Computed values

Within PBEsol, N substituting for O (site 2 of 3) in BaSrHf2O6 (space group Cmmm) (16.7% N) is found to have an a of 8.199 Å, a cell length b of 8.402 Å, a unit cell dimension c of 4.145 Å and a relative variation of the volume per atom of 1.982 %.
Within PBEsol, a neutral missing Zn atom (site 6 of 7) in ZnS (space group #8) (42-atom cell) is found to have an average displacement of first-nearest-neighbor atoms away from the defect site of -0.086 Å and a largest displacement magnitude among host-lattice atoms of 0.122 Å.
HfSSe (space group #156) was studied in LAK, where its calculated maximum gap around the Fermi energy equals 1.090 eV and its calculated HOMO-LUMO gap equals 1.090 eV.
Within PBEsol, HfZrTiN<sub>3</sub> (space group #44) is found to have a density of electronic states g(E) within roughly 0.2 eV on either side of the Fermi level of 0.383 states/eV per atom.
Within r2SCAN, a neutral Ru interstitial in LaRu4P12 (space group Im-3) (34-atom cell, from the pure elements) is found to have a formation energy of 1.36 eV.
Within LDA, substitutional Ta in Nb (space group #229) (1 in 32) is found to have a substitution energy E<sub>sub</sub> of -0.02 eV.
Within vdW-DF2, Heusler MnCo<sub>2</sub>Si (space group #225) is found to have a net magnetization of 1.25 Bohr magnetons per atom. Experiment gives it a saturation moment per atom of 1.27 μB (full-Heusler, bulk).
Within PBEsol, CSi<sub>7</sub> (space group #115) is found to have a density of electronic states g(E) within roughly 0.4 eV on either side of the Fermi level of 0.089 states/eV per atom.
Within rev-vdW-DF2, GeBiSbTe4 (space group Pm, #6) is found to have a mean atomic volume of 31.9 A^3/atom.
the (010) SnSi<sub>3</sub>CGe<sub>3</sub> surface (space group #8) (11.4 Å film) was studied in PBEsol, where its vacuum work function equals 4.35 eV.
Within r²SCAN+D3(BJ)-ATM, the (110) Ga<sub>2</sub>AlSb<sub>3</sub> surface (space group #20) (11.6 Å film) (remark: doubtful: it includes the strain energy of another functional's geometry) is found to have an E<sub>surf</sub> of 1.07 J/m2.
Within PBE, Bi at the Zn position (site 2 of 4) in ordered Mg<sub>0.2</sub>Zn<sub>0.8</sub>S<sub>0.2</sub>Se<sub>0.8</sub> (space group #160) (1 in 12) (remark: doubtful: it includes the strain energy of another functional's geometry) is found to have a substitution energy E<sub>sub</sub> of 2.19 eV.
La at the Sr position in Sr<sub>2</sub>TiNbO<sub>6</sub> (space group #87) (1 in 6) was studied in AM05, where its density of electronic states g(E) within roughly 0.4 eV on either side of the Fermi level equals 0.246 states/eV per atom.
Within PBEsol, neutral Li at an interstitial site in Ga<sub>2</sub>AlN<sub>3</sub> (space group #186) (48-atom cell) is found to have a largest displacement magnitude among host-lattice atoms of 0.106 Å.
Within PBE, TiMo<sub>2</sub>IrO<sub>8</sub> (space group #10) is found to have a spin polarization near the Fermi level of 57.90 %.
Within PET-OMat-S (machine-learned potential), CaZrNP (space group R3m) is found to have a mean atomic volume of 17.0 A^3/atom.
Within PBEsol, P at the Si position (site 7 of 7) in ordered Ge<sub>0.125</sub>Si<sub>0.875</sub> (space group #6) (1 in 28) (remark: doubtful: it includes the strain energy of another functional's geometry) is found to have a substitution energy E<sub>sub</sub> of 0.21 eV.
Within LDA, the (11-20) WC-type MoP surface (9.7 Å film) is found to have a calculated band gap of 0.00 eV. When bulk MoP (P-6m2) is measured, the band gap is 0 eV (a metal, no gap).
The (111) surface of Rh (space group Fm-3m) (4.4 Å film) was studied in MEAM (force field), where its E<sub>surf</sub> equals 2.60 J/m2.
Neutral As on the In site (site 2 of 4) in ordered In<sub>0.8</sub>Ga<sub>0.2</sub>As<sub>0.8</sub>Sb<sub>0.2</sub> (space group #8) (30-atom cell, from the pure elements) was studied in PBE (remark: doubtful: it includes the strain energy of another functional's geometry), where its formation energy equals 1.54 eV.
Zn at the In position in ordered In<sub>0.5</sub>Al<sub>1.5</sub>O<sub>3</sub> (space group #146) (1 in 4) was studied in PET-OMat-S+D3(BJ) (machine-learned potential), where its substitution energy E<sub>sub</sub> equals 1.13 eV.
Within PET-OMat-S+D3(BJ) (machine-learned potential), a 2D form of ordered GaSe<sub>0.5</sub>S<sub>0.5</sub> (space group #186) (1 layer) is found to have a cleavage energy E<sub>cl</sub> of 0.30 J/m2.
A neutral Hg-on-I antisite in Hg2AsI (space group R3m) (28-atom cell, from the pure elements) was studied in r2SCAN, where its formation energy equals 2.17 eV.
ScAl<sub>2</sub>In<sub>3</sub>N<sub>6</sub> (space group #8) was studied in PBEsol, where its mean nearest-neighbour (NN) distance of scandium for a coordination number of 4 equals 2.123 Å and its mean nearest-neighbour (NN) distance of aluminum for a coordination number of 4 equals 1.937 Å.